1. Ti3TaSi4 (space group Pmm2, #25): DFT-LDA DOS within ~0.2 eV of EF 0.490 states/eV per atom
2. Zr4PbGe (space group Imma): GGA-PBEsol lowest zone-centre optic mode frequency (negative when imaginary) 53.11 cm^-1
3. Pd5Ni (space group Cmmm, #65): HSE06 hybrid DFT (remark: doubtful: the run may have ended in a false, metastable or unconverged electronic or spin state; without LO-TO splitting) highest phonon wavenumber at q = 0 (without LO–TO splitting) 220 cm^-1
4. Hf2CaBaO6 (space group Imm2, #44): r2SCAN+D3(BJ)-ATM CBM effective mass 0.85 m_0
5. fluorite-type lutetium dihydride (space group Fm-3m, #225): optB88-vdW V/N 10 Å³/atom [observed: volume 10.62 Å³/atom (diffraction)]
6. Zn5HgCdTe7 (space group R3m, #160): MACE-MPA-0+D3(BJ) (machine-learned potential) elastic stiffness coefficient c44 14.01 GPa, ν_VRH 0.345, longitudinal sound velocity vl (polycrystalline) 3.435 km/s, shear sound speed (polycrystalline) 1.671 km/s, θD from elastic constants 179.1 K
7. TiHf2GeC4 (space group P3m1, #156), constrained to the Hf2TiSiC4 lattice: PBEsol+DMFT largest screened d-shell local moment in the paramagnetic phase 0.038 Bohr magnetons, largest instantaneous d-shell magnetic moment 1.465 Bohr magnetons
8. MgAgNaSiTe4 (space group I-4, #82): GGA-PBEsol lowest zone-centre optic mode frequency (negative when imaginary) 17.98 cm^-1, average electronic part of the relative permittivity 7.313, static refractive index n(0) averaged over directions 2.704